BiSrLi (P6_3/mmc)
functional: SOGGA11
theoretical electronic band gap: 1.04 eV

AuAgLaSi2 (F222)
functional: HSE06
V/N: 19.5 A^3/atom

PoGa2S4 (I4/m)
functional: vdW-DF-cx
V/N: 22.9 A^3/atom

Zn3CdMg2Te6 (P3m1)
functional: r²SCAN
hole effective mass mh* harmonically averaged over directions: 0.378 m₀

Nb7Au (P4/mmm), at 4 GPa
functional: GFN1-xTB (tight binding)
lowest ω_opt(Γ) (< 0 if imaginary): 61.69 cm-1

NbCd2YO6 (R3)
functional: r²SCAN
hole effective mass mh* harmonically averaged over directions: 2.330 m₀

MgZrFe4 (F-43m)
functional: r²SCAN+rVV10
V/N: 14.2 A^3/atom

Al2Mn3Fe (P4/mmm)
functional: MS-PBEl
N(E) within ~0.4 eV of EF: 0.593 states/eV per atom
spin polarization P close to the Fermi level: 20.00 %
max. atomic spin moment ms: 3.349 μ_B

In7P5Sb2 (R3m)
functional: PET-MAD-S 1.6 (machine-learned potential)
second-order elastic constant C44: 23.60 GPa
ν (Hill average): 0.301
calculated Vickers hardness (empirical relation): 3.934 GPa
longitudinal wave velocity of the polycrystalline aggregate: 4.252 km/s
polycrystalline transverse sound velocity: 2.267 km/s
θD from elastic constants: 247.9 K

LiInGe2O6 (R3)
functional: r²SCAN
hole effective mass mh* harmonically averaged over directions: 2.151 m₀

Cs2ScAlTe4 (C2)
functional: AM05
V/N: 43.6 A^3/atom

C49 HfSi2 (Cmcm), at p = 16 GPa
functional: MACE-MPA-0 (machine-learned potential)
remark: without LO-TO splitting
top zone-centre optical mode: 468 cm-1

SrRuO3 (I4/mcm), -2% uniaxial strain along [001]
functional: mBEEF
N(E) within ~0.2 eV of EF: 0.252 states/eV per atom
spin polarization P close to the Fermi level: -93.72 %
max. atomic spin moment ms: 1.402 μ_B
strain energy Es: 3.864 meV/atom
tension-positive uniaxial stress: -5.203 GPa
expt.: unstrained SrRuO3 (Pnma): ordered moment 1.4 μB (for Ru, neutron powder diffraction)

HgMg2Ge (Fm-3m)
functional: HSE06
remark: doubtful: it includes the strain energy of another functional's geometry
ΔHf: -0.15 eV atom⁻¹

InTaO4 (Pnc2)
functional: r²SCAN
theoretical electronic band gap: 4.05 eV

AgIrCa2C (P4/mmm)
functional: PBEsol
N(E) within ~0.2 eV of EF: 0.364 states/eV per atom
polycrystalline shear modulus in the Voigt-Reuss-Hill approximation: 44.78 GPa
VRH Young's modulus: 113.9 GPa
second-order elastic constant C11: 135.2 GPa
second-order elastic constant C12: 15.88 GPa
second-order elastic constant C13: 30.95 GPa